Simulation summary

HSE06 run on Ti3Pt4 [#139], +1.6% uniaxial deformation along [100] finished: computed band gap = 0.0 eV
r2SCAN+SOC run on In3AlSe6 [#146], biaxially strained by -1.5% in the (0001) plane finished: computed band gap = 0.3 eV
DD-RSH-CAM run on ScAlO3 [#148], lattice fixed to that of GaAlO3 finished: computed band gap = 8.6 eV
DD-r2SCANH run on Ga4Al3PAs6 [#160] finished: computed band gap = 1.9 eV
HISS run on In2GaAlSb4 [#38] finished: computed band gap = 0.9 eV
LAK run on rutile-type ZrO2 finished: computed band gap = 4.2 eV; vs observed: ZrO2 (phase not stated): band gap 5.7 eV (approximate)
LDA run on Nb4B2SnTe [#187] finished: computed band gap = 0.0 eV
PBE0 run on MgCd2Se2Te [#44] finished: computed band gap = 2.6 eV
HSE06 run on Au4SnSiBi4 [Pm], +1.5% biaxial strain in the (001) plane, other dimensions held finished: computed band gap = 0.0 eV
HSE06 run on BaPb3S4 [#65], +1.6% uniaxial deformation along [010] finished: computed band gap = 1.4 eV
HSE06 run on BiSbIn2O6 [#31] finished: computed band gap = 3.2 eV
HSE06 run on Y2O2Te [#139], biaxially strained by -1.6% in the (110) plane finished: computed band gap = 1.7 eV
evGW0@r2SCAN run on SrBrI [P4/nmm] finished: computed band gap = 6.1 eV; vs observed: SrBrI (Pnma): optical gap 5.7 eV (78 K)
TASK run on ZnO [#156] finished: computed band gap = 2.0 eV; vs observed: ZnO (wurtzite, P63mc): band gap 3.37 eV
HISS run on HfZrN2 [#164] finished: computed band gap = 0.0 eV
r²SCAN run on In2AlPSb2 [I-4m2] finished: computed band gap = 0.6 eV
r2SCAN+D3(BJ) run on TiIrRuCu [#47] finished: computed band gap = 0.0 eV
HSE12 run on SrCuO2 [#65] finished: computed band gap = 0.0 eV; vs observed: SrCuO2 (phase not stated): optical gap 1.8 eV
r²SCAN run on Zr2AgAuZn2 [#38] finished: computed band gap = 0.0 eV
vdW-DF3-opt1 run on Y4Hg3Zn [P4/mmm], at 8 GPa finished: computed band gap = 0.0 eV
HISS run on Ta3ZrVN5 [#156] finished: computed band gap = 0.0 eV
DD-RSH-CAM run on PF3 [#40], under 1.5 GPa pressure finished: computed band gap = 10.7 eV
HSE06 run on VTaSi [#129] finished: computed band gap = 0.0 eV
r²SCAN run on Zr4CN3 [#166], +4.5% shear deformation between [0001] and [1-100] finished: computed band gap = 0.0 eV